Simulation summary

| Crystal | Space group | System | Method | Remark | Result | lab value |
|---|---|---|---|---|---|---|
| tetragonal PbTiO3 | P4mm | F on O's site, site 1b at 0.5 0.5 0.84 | hybrid DFT (HSE06) | further charges may be stable | PL FWHM (300 K, hole capture, initial charge 0) 0.71 eV | - |
| (110) SrCaMn₂O₆ surface | Pmc2₁, no. 26 | O-terminated, with half a layer of Mn and O beneath, from the bulk band edges | hybrid DFT (HSE06) | - | ionization potential 6.81 eV | - |
| Ag₂CdSnSeS₃ | Cm, no. 8 | tin vacancy | r2SCAN+rVV10 with HSE06 band edges | - | number of unpaired spins in charge state +2 0.00; number of unpaired spins in charge state +1 1; number of unpaired spins in charge state 0 0.00 | - |
| CoPSe | Pbca, no. 61 | arsenic substituting for selenium | hybrid DFT (HSE06) | - | (−/0) charge transition level above the VBM 0.01 eV; (−/0) charge transition level below the CBM 1.45 eV | - |
| (001) RbCdBr₃ surface | Pnma, no. 62 | Br-terminated, with Cd beneath, from the bulk band edges | hybrid DFT (HSE06) | - | E_vac − E_CBM 3.64 eV | - |
| (011) Ba₂SiTe₂Se₂ surface | P2₁/m, no. 11 | BaTe-terminated, with Se beneath | r2SCAN+rVV10 | - | surface formation energy 0.39 J m-2 | - |
| B4 ZnO | - | magnesium-nitrogen pair (Mg_Zn–N_O) | hybrid DFT (HSE06) | - | metastable (+/2+) charge transition level above the VBM 0.46 eV; metastable (+/2+) charge transition level below the CBM 2.07 eV; metastable (0/+) charge transition level above the VBM 0.26 eV; metastable (0/+) charge transition level below the CBM 2.27 eV | - |
| grossular (Ca₃Al₂Si₃O₁₂) | - | antisite aluminum on the silicon sublattice | DD-RSH-CAM | further charges may be stable | (−/0) charge transition level above the VBM 2.57 eV; (−/0) charge transition level below the CBM 6.61 eV | - |
| La₅Bi₃ | P6₃/mcm, no. 193 | V_La migration, path: the easiest that leads in all three directions | r2SCAN+rVV10 on a learned potential's paths | - | migration barrier Em for 3D percolation 2.06 eV | - |
| Ba₂MgGa₂P₄ | C2/m, no. 12 | oxygen substituting for phosphorus, lattice site 4i, frac. coords [0.48, 0, 0.23] | hybrid DFT (HSE06) | - | (0/+) charge transition level above the VBM 0.90 eV; (0/+) charge transition level below the CBM 0.01 eV | - |
| (101̄1) YPd₂Ga₃ surface | P6/mmm, no. 191 | YGa₂-terminated, with Pd beneath | DFT (r2SCAN) | - | workfunction 3.86 eV | - |
| AgTeO₂(NO₃) | Pbcn, no. 60 | (110) surface plane, Ag-terminated, with 2 O beneath | DFT (r2SCAN) | - | change in distance of the outermost Ag atoms from the slab midplane on relaxation -0.14 Å | - |
| Fe2Pd7 | Fmmm | neutral Fe vacancy, Fe-rich | DFT (r2SCAN) | - | unrelaxed E_form 1.66 eV; ΔM_net -3.9 μB | - |
| Ti₃NbO₈ | P2/m, no. 10 | - | r2SCAN+U | - | magnetization M 0.04 Bohr magnetons per atom | - |
| Ba3SrNb2O9 | P-3m1 | - | DFT (r2SCAN) | - | average volume per atom 15.7 Å3/atom | Ba3SrNb2O9 (P63/mmc): volume 16.33 Å³/atom (diffraction) |
| Rb₄ThMo₄O₁₆ | C2/c, no. 15 | antisite thorium on the rubidium sublattice, crystallographic site 8f, atomic coordinates (0.11, 0.25, 0.21) | DD-RSH-CAM | - | (+/3+) charge transition level above the VBM 4.78 eV; (+/3+) charge transition level below the CBM 2.47 eV | - |